First-principles data

ScGaO3 (Pcca) by HSE06+BSE => BSE refractive index at 589 nm 2.018
ordered BeS0.5Se0.5 (I-42d, tetragonal) by GGA-PBEsol => E_f -0.94 eV/atom
Co3 Ni2 Pd1 (P-6m2, hexagonal), under biaxial strain of -1.5% in the (11-20) plane by LDA+SOC => DOS near E_F (about ±0.2 eV) 1.124 states/eV per atom, largest atomic spin magnetic moment 1.705 μB, maximum absolute site-resolved orbital moment m_orb 0.078 μB
Al1 Ru1 W2 (I4/mmm, tetragonal) by HSE => DOS near E_F (about ±0.2 eV) 0.577 states/eV per atom, average electron speed at the Fermi level 5.254 10⁵ m/s
ordered SrS0.5Te0.5 (P4/mmm, tetragonal) by vdW-DF-C09 => calculated bandgap 2.02 eV
Cu1 In1 Sr1 (C2/m, monoclinic) by r²SCAN => atomic volume 25.6 Å3/atom
Ag2AuZn3 (R-3m) by r²SCAN => calculated bandgap 0.00 eV
NaSbS2 (C2/c) by LDA => atomic volume 21.8 Å3/atom [expt.: NaSbS2 (P-1): volume = 23.95 Å³/atom (diffraction)]
Co1 Fe1 Si2 Sn2 (C2, monoclinic) by GGA-PBEsol => theoretical density 7.611 g/cm³, mean nearest-neighbour distance 2.485 Å, unit cell dimension a 7.812 Å, b-axis length 5.854 Å, c-axis length 5.140 Å, interaxial angle β in the conventional cell 130.7 °
N1 Ta1 (P-62m, hexagonal), +1.6% biaxial strain parallel to (0001), zero out-of-plane strain by HSE => lowest zone-center optical phonon frequency (negative if imaginary) 149.9 cm⁻¹
Ga5P2AsBi2 (C2) by PBE0 => atomic volume 24.8 Å3/atom
Al1 Ca1 Cu1 Zn1 (R3m, rhombohedral) by LDA => atomic volume 18.8 Å3/atom